Computed values

formula & space group & system & method & remark & result & lab value \\
\hline
TiSnGeSiO$_8$ & #1 & - & r²SCAN & - & mean separation ⟨d⟩ between titanium and its 4 closest neighbors 1.802 angstrom & - \\
palladium bismuth antimonide (Pd$_2$BiSb) & #187 & $\mathrm{Sb_{Pd}}^{0}$ defect, 32-site supercell, all Δμ = 0 relative to the elemental phases & r²SCAN & doubtful: it includes the strain energy of another functional's geometry & defect formation energy 1.47 eV & - \\
magnesium zinc telluride (MgZn$_2$Te$_3$) & #44 & $\mathrm{Bi_{Zn}}$ defect, 1 out of 10 & PBEsol & - & total spin moment per cell 1 Bohr magnetons; largest single-site spin moment (m$_{max}$) 0.262 Bohr magnetons & - \\
ordered Zr$_{0.5}$Ti$_{0.5}$O$_2$ (100) & #12 & t$_{film}$ = 18.2 Å & SevenNet-l3i5 (machine-learned potential) & - & surface energy γ 0.81 J/m^2 & - \\
CsCl-type MgRh & - & - & PBE & - & cell volume per atom 15.2 Å3/atom & volume 14.88 Å³/atom (diffraction) \\
ZnIn2GeO6 & R-3 & Ga substituting for Ge, 1 in 4 & PBE & - & lattice constant a 5.423 angstrom; c-axis length 13.78 angstrom; average distance from the impurity site to the 6 nearest atoms 2.015 angstrom; relative variation of the volume per atom 0.693 % & - \\
In$_3$Al$_2$GaP$_3$As$_3$ & #157 & - & PBE & - & bulk modulus B 61 GPa & - \\
Ag3NbS4 & P-43m & - & PBEsol & - & ε$_∞$ (isotropic average) 5.308; isotropically averaged refractive index n(λ → ∞) 2.304; extraordinary minus ordinary refractive index 0.000 & - \\
ordered PbZr$_{0.5}$Ti$_{0.5}$O$_3$ & #99 & $\mathrm{V_{Pb}}^{0}$ defect (site 1 of 2), 30-site supercell, all Δμ = 0 relative to the elemental phases & PBE & doubtful: it includes the strain energy of another functional's geometry & defect formation energy 3.95 eV & - \\
TaNbN2 & P3m1 & - & r²SCAN & - & formation energy -1.31 eV atom⁻¹ & - \\
zirconium vanadium carbide (ZrVC$_2$) & #123 & $\mathrm{P_{C}}$ defect (next to 4 V and 2 Zr), 1 out of 16 & PBE & - & DOS within ~0.4 eV of E$_F$ 0.417 states/eV per atom & - \\
soda niter (sodium nitrate) & - & $\mathrm{V_{Na}}^{0}$ defect, 40 atoms per supercell & LDA & - & total spin moment per cell 1 Bohr magnetons; largest single-site spin moment (m$_{max}$) 0.055 Bohr magnetons & - \\
lanthanum yttrium niobium oxide (LaYNb$_2$O$_8$) & #5 & $\mathrm{Nb_{i}}^{0}$ defect, 24 atoms per supercell & revPBE & - & total spin moment per cell 1 Bohr magnetons; largest single-site spin moment (m$_{max}$) 0.375 Bohr magnetons & - \\
InCo intermetallic & #221 & (110) surface, t$_{film}$ = 8.7 Å & PBEsol & - & magnetic moment per atom 0.18 μB per atom & - \\
titanium molybdenum nitride (TiMo$_3$N$_2$) & #44 & - & PET-MAD-S 1.6 (machine-learned potential) & - & softest optical mode frequency at q = 0 (negative if unstable) 157.1 cm⁻¹ & - \\
ordered W$_{0.5}$Mo$_{0.5}$Se$_2$ & #59 & two-dimensional structure, thickness of 2 layers & optB88-vdW & - & CBM depth below vacuum 4.01 eV & - \\
Ta2VC3 & P-3m1 & (10-10) surface, 10.8 Å film & PBE & - & surface energy γ 3.25 J/m^2 & - \\
Bi$_4$Sb$_2$Te$_4$S$_5$ & - & two-dimensional structure & LAK & - & ionization potential (IP) 5.48 eV & - \\
cobalt palladium germanide (CoPdGe$_2$) & #31 & - & revPBE & - & DOS within ~0.2 eV of E$_F$ 0.369 states/eV per atom & - \\
HfTaAlC & P-3m1 & neutral C vacancy (next to 6 Ta), 32-atom cell, from the pure elements & r²SCAN & - & defect formation energy 3.10 eV & - \\
Si$_2$COS & #9 & - & PBEsol & doubtful & directionally averaged hole effective mass (harmonic mean) 1.646 m0 & - \\
platinum & - & (001)-oriented film, ~10 Å thick & PBE & - & lattice constant a 2.805 angstrom; avg. NN distance r$_{NN}$ 2.775 angstrom; thickness excluding van der Waals radii 7.804 angstrom & - \\
SnGeSiN$_4$ & #8 & - & PBE & - & lattice constant a 10.29 angstrom; lattice parameter b 5.993 angstrom; c-axis length 5.955 angstrom & - \\
Sc3NTe3 & P-62m & C substituting for N, 1 in 4 & PBE & - & DOS within ~0.4 eV of E$_F$ 0.208 states/eV per atom & - \\
vanadium dioxide(R) & - & (100) surface, t$_{film}$ = 6.8 Å & PBEsol & - & WF 5.73 eV & VO2 (P21/c): work function 4.81 eV \\
aluminum gallium nitride (Al$_5$GaN$_6$) & #157 & $\mathrm{N_{i}}^{0}$ defect, 36 atoms per supercell & r²SCAN & - & total spin moment per cell 1 Bohr magnetons; largest single-site spin moment (m$_{max}$) 0.452 Bohr magnetons & - \\
strontium cadmium arsenide (SrCd$_2$As$_2$) & #164 & (0001) surface, t$_{film}$ = 22.0 Å & PBE & - & surface energy γ 0.39 J/m^2 & - \\
NiAl$_7$ intermetallic & #69 & - & r²SCAN & - & cell volume per atom 14.8 Å3/atom & - \\
ordered PbSnSTe$_{0.25}$Se$_{0.75}$ & #160 & - & PET-OMat-S (machine-learned potential) & - & formation energy -0.46 eV atom⁻¹ & - \\
ordered Mg$_{0.6}$Zn$_{0.4}$O (110) & #139 & t$_{film}$ = 4.2 Å & PBEsol & - & ionization potential (IP) 5.06 eV & - \\
Sr2CuO3 & Immm & (010) surface, 4.0 Å film & PBE & - & avg. NN distance r$_{NN}$ 2.091 angstrom; film thickness (nucleus to nucleus) 2.786 angstrom; minimum interatomic distance 1.891 angstrom & - \\
Ga$_2$AlAs$_2$Sb (100) & #31 & t$_{film}$ = 6.2 Å & PBEsol & - & surface energy γ 0.70 J/m^2 & - \\